DFT results

[GW (G₀W₀@PBEsol)] AlBNP (P3m1, No. 156): computed direct band gap = 2.331 eV
[PBE0@PBE] Mg₃H₄O₅ (P3̄m1, No. 164), +2% axial strain along [11̄00] at fixed cross-section: computed direct band gap = 6.620 eV
[PBEsol] Sn₂LaKO₆ (P4/mmm, No. 123): computed direct band gap = 2.012 eV
[PBE0@PBE] ZnCd₅S₆ (R3, No. 146), -3% (0001) biaxial strain, out-of-plane dimension fixed: computed direct band gap = 3.058 eV
[LDA] ordered Ge₀.₂₅Si₀.₇₅O₂ (C2/m, No. 12), [001] axis strained uniaxially by +2%: computed direct band gap = 4.078 eV
[GW (G₀W₀@PBE)] 1T-HfSe2 (P-3m1): computed direct band gap = 2.357 eV [experiment: smallest direct gap = 2.02 eV (1T, reflectivity)]
[PBEsol] cubic GeTe (remark: doubtful: the gap is so narrow that the bands may be crossed or inverted): computed direct band gap = 0.097 eV
[rev-vdW-DF2] ordered GeSe₀.₅Te₀.₅, two-dimensional structure: computed direct band gap = 0.736 eV